{"compound": "rutile tin(IV) oxide", "space_group": "P42/mnm, tetragonal", "system": "-4.5% uniaxial strain along [110], other dimensions held", "method": "HSE06+BSE", "refractive index n at 589 nm with electron-hole interaction": 2.022, "measured": "unstrained SnO2 (cassiterite, P42/mnm): refractive index = 1.9968 (at 589 nm)"}
{"compound": "rhombohedral Sc2SrSnO6", "space_group": "R3, rhombohedral", "system": "on the lattice of Sc2CaSnO6", "method": "HSE06+BSE", "refractive index n at 589 nm with electron-hole interaction": 2.078}
{"compound": "monoclinic Rb2Li2ThO4", "space_group": "C2/m, monoclinic", "system": "+0.75% biaxial strain in the (010) plane", "method": "HSE06+BSE", "refractive index n at 589 nm with electron-hole interaction": 1.912}
{"compound": "monoclinic YScGe2O7", "space_group": "C2, monoclinic", "method": "HSE06+BSE", "refractive index n at 589 nm with electron-hole interaction": 1.968}
{"compound": "tetragonal YInSbAsO8", "space_group": "I-4m2, tetragonal", "method": "HSE06+BSE", "refractive index n at 589 nm with electron-hole interaction": 2.029}
{"compound": "rhombohedral InGaO3", "space_group": "R32, rhombohedral", "method": "HSE06+BSE", "refractive index n at 589 nm with electron-hole interaction": 2.141}
{"compound": "orthorhombic MgCu2SiS4", "space_group": "Pmn21, orthorhombic", "system": "+1.5% biaxial strain in the (001) plane", "method": "HSE06+BSE", "refractive index n at 589 nm with electron-hole interaction": 2.596}
{"compound": "GaAl2N3", "space_group": "Imm2", "system": "at 6 GPa", "method": "HSE06+BSE", "refractive index n at 589 nm with electron-hole interaction": 2.280, "measured": "GaAl2N3 (alloy, P63mc): refractive index = 2.176 (film, in the basal plane, prism coupling at 632.8 nm)"}
{"compound": "tetragonal magnesium thioaluminate (MgAl2S4)", "space_group": "P-42m, tetragonal", "method": "HSE06+BSE", "refractive index n at 589 nm with electron-hole interaction": 2.268}
{"compound": "BaAlGaSe4", "space_group": "Ama2", "method": "HSE06+BSE", "refractive index n at 589 nm with electron-hole interaction": 2.526}
{"compound": "LiAlS2", "space_group": "R-3m", "system": "on the lattice of LiRhS2", "method": "HSE06+BSE", "refractive index n at 589 nm with electron-hole interaction": 2.558}
{"compound": "zinc-blende beryllium selenide", "method": "HSE06+BSE", "refractive index n at 589 nm with electron-hole interaction": 2.581}
{"compound": "fluorite-type strontium difluoride", "system": "started as Pnma", "method": "HSE06+BSE", "refractive index n at 589 nm with electron-hole interaction": 1.569, "measured": "refractive index = 1.435 (powder, at 589 nm, grain immersion in white light)"}
{"compound": "MgCdZn2S4", "space_group": "P-42m", "system": "-2% biaxial strain in the (001) plane", "method": "HSE06+BSE", "refractive index n at 589 nm with electron-hole interaction": 2.566}
{"compound": "Mg3ZnO4", "space_group": "Pmmm", "method": "HSE06+BSE", "refractive index n at 589 nm with electron-hole interaction": 1.912}
{"compound": "hexagonal strontium monotelluride (SrTe)", "space_group": "P63/mmc, hexagonal", "system": "-2.4% uniaxial strain along [11-20]", "method": "G0W0+BSE", "refractive index n at 589 nm with electron-hole interaction": 2.567, "measured": "unstrained SrTe (Fm-3m): refractive index = 2.408 (at 589 nm)"}
{"compound": "orthorhombic GeSiO4", "space_group": "Cmmm, orthorhombic", "system": "-1% biaxial strain in the (001) plane", "method": "HSE06+BSE", "refractive index n at 589 nm with electron-hole interaction": 1.944}
{"compound": "BaGeF4", "space_group": "P4/mmm", "method": "HSE06+BSE", "refractive index n at 589 nm with electron-hole interaction": 1.933}
{"compound": "trigonal GaAl3N4", "space_group": "P3m1, trigonal", "system": "+1.5% uniaxial strain along [0001]", "method": "HSE06+BSE", "refractive index n at 589 nm with electron-hole interaction": 2.239}
{"compound": "cubic monocalcium silicate perovskite", "space_group": "Pm-3m, cubic", "system": "+1.5% biaxial strain in the (110) plane", "method": "HSE06+BSE", "refractive index n at 589 nm with electron-hole interaction": 1.947, "measured": "unstrained CaSiO3 (wollastonite, triclinic, P-1): refractive index = 1.63 (at 589 nm, mean index)"}
{"compound": "hexagonal aluminum(III) oxide (Al2O3)", "space_group": "P63/mmc, hexagonal", "method": "HSE06+BSE", "refractive index n at 589 nm with electron-hole interaction": 1.784, "measured": "Al2O3 (phase not stated): refractive index = 1.765"}
{"compound": "quartz-type germanium(IV) oxide", "method": "HSE06+BSE", "refractive index n at 589 nm with electron-hole interaction": 1.844, "measured": "refractive index = 1.735 (quartz)"}
{"compound": "C", "space_group": "Fd-3m", "system": "-2.4% uniaxial strain along [111]", "method": "HSE06+BSE", "refractive index n at 589 nm with electron-hole interaction": 2.496, "measured": "unstrained C (diamond, Fd-3m): refractive index = 2.419 (visible)"}
{"compound": "triclinic YIn2ScO6", "space_group": "P1, triclinic", "system": "on the lattice of La2YScO6", "method": "HSE06+BSE", "refractive index n at 589 nm with electron-hole interaction": 2.348}